According to PET-OMat-S (machine-learned potential), orthorhombic Co₅Ge₃ (Cmmm) (+2.4% biaxial strain parallel to (010)) has a cell volume per atom of 12 Å³/atom. At the r²SCAN level, orthorhombic Al₂Cu₂AgNi₃ (Pmmm) shows a cell volume per atom of 12 Å³/atom. According to GGA-PBEsol, orthorhombic ordered Sc₂In₀.₅Al₀.₂₅Ga₀.₂₅ (Imm2) (+4.5% biaxial strain parallel to (100)) has a cell volume per atom of 22 Å³/atom. According to SevenNet-0 (machine-learned potential), trigonal SnY₃Mg₂ (P-3m1) (+2.4% biaxial strain parallel to (0001)) has a cell volume per atom of 28 Å³/atom. According to rVV10, monoclinic C₁₀H₄N₄S₄ (P2₁/c) (under 2 GPa) has a cell volume per atom of 12 Å³/atom. When C10H4N4S4 (P21/c) at ambient pressure is measured, the volume is 13.06 Å³/atom (291 K, diffraction). According to r²SCAN, tetragonal Cu₂MoTi₅ (I4/mmm) has a cell volume per atom of 15 Å³/atom. According to GFN1-xTB (tight binding), tetragonal SnSi₅C₆ (P-4m2) has a cell volume per atom of 12 Å³/atom. At the GGA-PBEsol level, orthorhombic ordered Mg₀.₂Hg₀.₄Zn₀.₄Te (C222) (remark: doubtful: it relaxed to a cell whose proportions differ from the given one's by over 8%) shows a cell volume per atom of 32 Å³/atom. According to GGA-PBEsol, hexagonal NiPdBa₂Sb₂ (P-6m2) (+1.2% biaxial strain parallel to (0001)) has a cell volume per atom of 29 Å³/atom. According to BEEF-vdW, monoclinic C₂As₂F₁₂N₂Te₄ (P2₁/c) (under 2 GPa) has a cell volume per atom of 18 Å³/atom. At the GGA-PBEsol level, orthorhombic PbSrCu₂Lu₂S₆ (Amm2) shows a cell volume per atom of 20 Å³/atom. At the r2SCAN+D3(BJ) level, rhombohedral VZrHfSe₆ (R3) shows a cell volume per atom of 23 Å³/atom. At the GFN1-xTB (tight binding) level, CuAu-ordered GaP₀.₅As₀.₅ (P-4m2) (+1% biaxial strain parallel to (001)) shows a cell volume per atom of 23 Å³/atom. At the PET-OMAD-S+D3(BJ) (machine-learned potential) level, monoclinic C₂MgN₂Se₂ (P2₁/c) (under 1.5 GPa) shows a cell volume per atom of 17 Å³/atom. At the SevenNet-0 (machine-learned potential) level, orthorhombic CuAgPtCo (Pmm2) shows a cell volume per atom of 14 Å³/atom. According to SevenNet-l3i5+D3(BJ) (machine-learned potential), CdAs2 (I4122) (+1% biaxial strain in the (110) plane) has a cell volume per atom of 25 Å³/atom. At the PET-OMAD-S+D3(BJ) (machine-learned potential) level, monoclinic ordered BiSe₁.₇₅S₀.₂₅ (Cm) shows a cell volume per atom of 25 Å³/atom. According to GGA-PBEsol, orthorhombic Pd₃Ni₅Nb (Imm2) has a cell volume per atom of 13 Å³/atom. According to r2SCAN+rVV10, orthorhombic PbH₃BrClF (Pnma) (under 4 GPa) has a cell volume per atom of 16 Å³/atom. According to r²SCAN, monoclinic Ga₈Ni₃CoSr₄ (Cm) has a cell volume per atom of 20 Å³/atom. At the r²SCAN level, orthorhombic ordered Ba₀.₅Ca₀.₅TiO₃ (Amm2) (+3% biaxial strain parallel to (010)) shows a cell volume per atom of 13 Å³/atom. According to GGA-PBEsol, MnFe6Co (P4/mmm) (+1.5% uniaxial strain along [001]) has a cell volume per atom of 11 Å³/atom. According to CHGNet 0.3.0 (machine-learned potential), triclinic NbMn₂MgO₆ (P1) has a cell volume per atom of 11 Å³/atom. At the r²SCAN level, cubic Ir₂Bi₂O₇ (Fd-3m) (+1.5% biaxial strain parallel to (111)) shows a cell volume per atom of 13 Å³/atom.